NiAs-type MgPo (P63/mmc), (10-10) surface | r²SCAN+rVV10 | surface energy: 0.52 J m⁻²
cubic CoNi₃Be₄ intermetallic (Im3̄m) | r2SCAN | mass density: 6.56 g/cc | E_coh per atom: 4.65 eV/atom | density of states at the Fermi level: 0.147 per eV per atom
perovskite barium zirconium sulfide (Pnma) | r²SCAN+rVV10 | bulk modulus: 79 GPa
trigonal titanium vanadium chloride TiV₂Cl₆ (P3̄1m) | r²SCAN+U+rVV10 | rigidity modulus: 14 GPa | Young modulus: 34 GPa
tetragonal RbBaSr₃MgSbTe₄ (P4/nmm) | r²SCAN, from the elastic constants | compressional wave speed in the polycrystal: 3.30 km s⁻¹ | polycrystalline transverse sound velocity: 1.94 km s⁻¹ | ΘD (elastic): 185 K
orthorhombic HfNbBi₂ intermetallic (Pmma), non-spin-polarized | r²SCAN+D4 | volume: 26.1 Å³/atom
half-Heusler VCoSn | r2SCAN | volume: 15.9 Å³/atom
Sr2ZnAs2 (Ibam), temperature: 300 | r²SCAN+rVV10 | max. principal κL (300 K, BTE, r2SCAN): 2.49 W/(m·K) | r2SCAN-BTE orientationally averaged lattice thermal conductivity at 300 K in the isotopically pure limit: 2.21 W/(m·K) | four-phonon contribution to the total scattering rate of heat-carrying phonons at 300 K (BTE, r2SCAN): 6.4 % | phonon mean-free-path at a normalised accumulated thermal conductivity of 0.5 at 300 K (Peierls–Boltzmann equation, r²SCAN): 20.2 nm | r2SCAN-BTE κl ∥ a at 300 K: 2.18 W/(m·K) | r2SCAN lattice thermal conductivity κL in the b direction at 300 K from the phonon Boltzmann equation: 1.95 W/(m·K)
triclinic Ba₂Ta₅Nb₉WO₃₂ (P1) | r2SCAN (remark: the magnetic order is undecided) | total magnetic moment per atom: 0.04 Bohr magnetons per atom
Tl2Ba2Pb2Mg3Ge4S16 (I-42d) | HSE06 | theoretical band gap: 3.21 eV
hexagonal Laves phase VBe₂ | r2SCAN (remark: the magnetic order is undecided) | largest local moment: 0.71 μ_B | saturation magnetisation μ_0M_s: 0.00 T | magnitude of the spin polarisation of the Fermi-level density of states: 0.00 % | energy of the lowest non-ferromagnetic order relative to the ferromagnetic state: -0.4 meV per magnetic atom
monoclinic sodium silver copper oxide NaAgCu₂O₄ (C2/m), temperature: 300 | r²SCAN+U | r²SCAN+U Boltzmann transport lattice thermal conductivity κ_lat along [001] at 300 K: 3.20 W/(m·K)
trigonal Ba₃Ti₃O₆(BO₃)₂ (P31m) | r²SCANh | theoretical Eg^dir: 4.32 eV | theoretical band gap with SOC: 3.93 eV | mass density: 4.99 g/cc | decomposition energy (negative if stable): 11 meV per atom
tetragonal magnesium platinum hydride Mg₃Pt₂H₂ (I4/mmm) | r2SCAN | total magnetic moment per atom: 0.00 Bohr magnetons per atom
TaC (P63/mmc) | r²SCAN+rVV10 | rigidity modulus: 226 GPa | Young modulus: 555 GPa; vs observed: TaC (Fm-3m): shear modulus 216 GPa (room-temperature experiment of Brown et al. 1966), Young's modulus 560 GPa
BaSb2Te6Se4 (C2221), no spin | r2SCAN | volume: 37.1 Å³/atom
rhombohedral Mg₃As₂Te₂Se₄ (R3̄m), temperature: 600, bands: hse06, carriers: electrons, doping: 19 | AMSET without the carriers' screening of phonons (r²SCAN's bands fitted to HSE06's, with spin-orbit coupling) | S (AMSET, ne = 10¹⁹ cm⁻³, T = 600 K): -372 μV K⁻¹ | AMSET power factor at 600 K and optimal electron doping: 18.5 μW/(cm K²) | n-type PF_max at 600 K (AMSET, best axis): 26.9 μW/(cm K²) | AMSET n-type PF_best/PF_worst at 600 K and the optimal doping for the best axis: 14.8 | maximum figure of merit zT under electron doping at 600 K using an assumed lattice thermal conductivity: 0.65
orthorhombic yttrium molybdenum nitride YMoN₂ (Pnma), (102) face | r2SCAN | surface energy: 2.03 J m⁻²
rhombohedral SrPbHg₆Ti₈O₂₄ (R3̄) | r2SCAN | volume: 11.7 Å³/atom
hexagonal lithium beryllium nitride LiBeN (P6₃/mmc) | HSE06+D3 | volume: 7.1 Å³/atom; vs observed: LiBeN (P21/c): volume 8.58 Å³/atom (diffraction)
monoclinic lutetium pyrosilicate (P2₁/c) | HSE06 | volume: 12.5 Å³/atom; vs observed: Lu2Si2O7 (C2/m): volume 12.51 Å³/atom (293 K, diffraction)
2H-WTe2 (P63/mmc), temperature: 900, bands: hse06, carriers: electrons, doping: 19 | phonons at Γ and the response to a field (r²SCAN+rVV10) | ε_static as supplied to AMSET: 15.1 | effective polar optical phonon energy ħω_po: 27 meV
cubic nickel orthotellurate (Ia3̄) | r2SCAN | mass density: 6.22 g/cc | decomposition energy (negative if stable): 37 meV per atom | E_coh per atom: 4.47 eV/atom
cubic ordered Hf₀.₇₅Zr₀.₂₅N (Pm3̄m) | r2SCAN | formation energy from the elements: -1.89 eV/atom
K4ZnGa12P10 (I-43m) | r2SCAN | bulk modulus: 66 GPa
trigonal ordered Mg₀.₅Zn₀.₅O (P3m1) | r2SCAN | mass density: 4.28 g/cc | decomposition energy (negative if stable): 53 meV per atom | E_coh per atom: 4.47 eV/atom
tetragonal mercury cadmium beryllium telluride HgCd₂BeTe₄ (I4̄2m) | r²SCAN+rVV10 | total magnetic moment per atom: 0.00 Bohr magnetons per atom
trigonal calcium scandium nitride Ca₂ScN₂ (P3̄m1) | r2SCAN | bulk modulus: 62 GPa
rhombohedral lanthanum gallium aluminum oxide La₂GaAlO₆ (R3̄), (112̄0) face | r2SCAN | surface energy: 1.32 J m⁻²
rhombohedral HfTiTa₃Nb₃ intermetallic (R3̄m) | r2SCAN (remark: the magnetic order is undecided) | largest local moment: 0.49 μ_B | saturation magnetisation μ_0M_s: 0.06 T | magnitude of the spin polarisation of the Fermi-level density of states: 6 % | energy of the lowest non-ferromagnetic order relative to the ferromagnetic state: 5 meV per magnetic atom
hexagonal aluminum monotelluride (P6₃/mmc) | r²SCAN+rVV10 | formation energy from the elements: -0.44 eV/atom
rhombohedral strontium gallium germanide Sr₄Ga₈Ge₁₅ (R3) | r²SCAN+rVV10 | rigidity modulus: 34 GPa | Young modulus: 86 GPa